First-principles data

With HSEsol, we obtain for tetragonal KAlTe2 (I-42d, #122) a volume of 35.2 Å³ per atom.
With DFT (r2SCAN), we obtain for cubic strontium dichloride a volume of 28.5 Å³ per atom. In the lab, it shows a volume of 28.30 Å³/atom (diffraction).
Calculations on CaAl2Se4 (I422) with r2SCAN+rVV10 yield a volume of 24.9 Å³ per atom.
Calculations on monoclinic SiI2Br (C2/m, #12) with r2SCAN+D4 yield a volume of 40.2 Å³ per atom.
With DFT (r2SCAN), we obtain for tetragonal Mo3B (P422, #89) a volume of 13.2 Å³ per atom.
Calculations on orthorhombic SbClF2 (Ama2, #40) with r2SCAN+rVV10 yield a volume of 21.2 Å³ per atom.
With DFT (r2SCAN), we obtain for orthorhombic V2CrH6 (Immm, #71) a volume of 6.6 Å³ per atom.
With DFT (r2SCAN), we obtain for NaNi3GaO5 (P21/m) a volume of 9.6 Å³ per atom.